Computed values

| Compound | Symmetry | Method | dω_max/dP [cm-1/GPa] | Mode Grüneisen parameter of the highest-frequency phonon | Minimum mode Grüneisen parameter for frequencies at or above 50 cm-1 | Bulk modulus B [GPa] | experiment |
|---|---|---|---|---|---|---|---|
| BaNiSn3 | I4mm | r²SCAN | 7.3 | 2.35 | 1.2 | 62 | - |
| BaSe3 | P-421m | r2SCAN+rVV10 | 1.2 | 0.17 | -0.02 | 36 | - |
| cubic Li9NS3 | Pm-3m, #221 | r²SCAN | 10.5 | 0.89 | 0.7 | 50 | - |
| monoclinic CuNbTe2 | P21/m, #11 | r²SCAN | 2.2 | 0.59 | 0.59 | 68 | - |
| monoclinic V2O5 | C2/m, #12 | r2SCAN+rVV10 | -10.1 | -0.47 | -0.47 | 48 | V2O5 (Pmmn): bulk modulus = 50 GPa |
| tetragonal La2Mn2O3Se2 | I4/mmm, #139 | r²SCAN | 2.9 | 0.49 | -1.17 | 77 | - |
| beta-Li3TaO4 | - | r²SCAN | 4.3 | 0.54 | 0.49 | 101 | - |
| orthorhombic ordered Sr0.75Ca0.25O | Cmmm, #65 | r²SCAN | 5.4 | 1.15 | 0.6 | 98 | - |
| orthorhombic ZrNiGe | Pnma, #62 | r²SCAN | 3.2 | 1.86 | 1.1 | 162 | - |
| cubic Lu3Ga5O12 | Ia-3d, #230 | r²SCAN | 4.7 | 1.12 | 0.3 | 183 | - |
| Co2CrGa Heusler alloy | - | r²SCAN | 2.2 | 1.77 | 1.77 | 215 | - |
| GdVO4 | I41/amd | r²SCAN | 5.8 | 0.85 | -10.0 | 132 | bulk modulus = 114.6 GPa (powder, ultrasonic measurements) |